crystal; space group; case; functional; remark; result; expt.
MnCo7; P4/mmm; -; DFT-LDA; -; magnetization M 1.86 μB/atom; -
IrCo; #166; uniaxial ε_[112̄0] = +1.6%, ε⊥ = 0; PET-OMat-S (machine-learned potential); not the ground state; "E_strained − E_unstrained 4.371 meV per atom; axial stress under uniaxial loading (tensile positive) 6.628 GPa"; -
monoclinic tungsten diphosphide; -; -0.5% equibiaxial strain in (001); DFT (PBE); -; "DOS within ~0.2 eV of EF 0.286 states/eV per atom; E_strained − E_unstrained 0.836 meV per atom; mean in-plane stress σ∥ (positive = tensile) -1.804 GPa"; -
Y₄Sc₃InN₈; #10; [001] axis strained uniaxially by +2%; DFT (PBE); -; calculated VBM–CBM gap 0.35 eV; -
Au4In7Bi; Amm2; +2.4% biaxial strain in the (100) plane, other dimensions held; DFT (PBEsol); -; calculated VBM–CBM gap 0.00 eV; -
SnSiO₄; #216; -; MACE-MPA-0+D3(BJ) (machine-learned potential); -; K0 103 GPa; -
Ba2ZrSnO6; P4/mmm; -3% uniaxial strain along [001]; HSE06@PBE; -; calculated VBM–CBM gap 4.39 eV; unstrained BaZr0.5Sn0.5O3 (alloy, Pm-3m): band gap = 4.2 eV (UV-vis diffuse reflectance at room temperature)
BaSrZr₂O₆; #38; [001] axis strained uniaxially by +0.5%; rigid-ion Morse (force field); doubtful; volume per atom 14.6 Å3/atom; -
CuAu-ordered GaAlAs2; P-4m2; -; DFT-LDA; -; lowest optical phonon frequency at Γ (imaginary shown as negative) 85.07 cm^-1; -
TiTaGeSi₃; #21; -; DFT-LDA; -; DOS within ~0.4 eV of EF 0.304 states/eV per atom; -
Al3InN4; P63mc; -; PET-OMat-S (machine-learned potential); -; volume per atom 11.8 Å3/atom; -
ScN; P63/mmc; +1.5% biaxial strain in the (0001) plane; DFT-LDA; doubtful: the gap is so narrow that the bands may be inverted; directionally averaged hole effective mass (harmonic mean) 0.339 m0; -
Li₄MoCrO₈; #38; -; DFT (PBEsol); -; distance from oxygen to the furthest atom in its first coordination sphere 2.016 Å; -
TiW₂; #139; -; EAM (force field); -; "elastic tensor component C44 133.6 GPa; Poisson's ratio (Hill) 0.281; longitudinal sound velocity vl (polycrystalline) 5.146 km s⁻¹; polycrystalline shear wave velocity 2.842 km s⁻¹; ΘD (elastic) 371.4 K"; -
HfO2; P42/mnm; on the lattice of RuO2; DFT (PBE); -; calculated minimum direct band gap 4.680 eV; unstrained HfO2 (monoclinic, P21/c): smallest direct gap = 5.61 eV (powder, 300 K, diffuse reflectance)
In₂AgZn; #225; -; PET-OMAD-S (machine-learned potential); -; "elastic tensor component C11 51.59 GPa; elastic tensor component C12 65.40 GPa; elastic tensor component C44 1.48 GPa"; -
GeSi₇C₈; #156; -; PET-OMAD-S (machine-learned potential); -; K0 209 GPa; -
CaSc₂ZrO₆; #123; -; SevenNet-0+D3(BJ) (machine-learned potential); without LO-TO splitting; top zone-centre optical mode 810 cm^-1; -
iron(III) phosphide (FeP); #62; with the lattice vectors of FeAs; DFT (PBE); -; "mean nearest-neighbour (NN) spacing 2.321 Å; average of the 6 shortest interatomic distances from the P site 2.422 Å"; -
BaPbTi₂O₆; #25; -; DFT-LDA; doubtful: it includes the strain energy of another functional's geometry; ΔEf -3.07 eV/atom; -
Al₂SnWO₈; #8; [100]–[010] shear strain: +1.12%; HSE06@PBE; -; calculated VBM–CBM gap 3.82 eV; -
Ba₂Si₃Ge; #44; [010] axis strained uniaxially by -1.5%; DFT (r2SCAN); -; DOS within ~0.2 eV of EF 0.304 states/eV per atom; -
CrNiSe₂; #164; at a pressure of 2.5 GPa; DFT (r2SCAN); -; volume per atom 16.5 Å3/atom; -
strontium metaniobate (SrNb₂O₆); #123; -; DFT (PBE); doubtful; directionally averaged hole effective mass (harmonic mean) 1.448 m0; -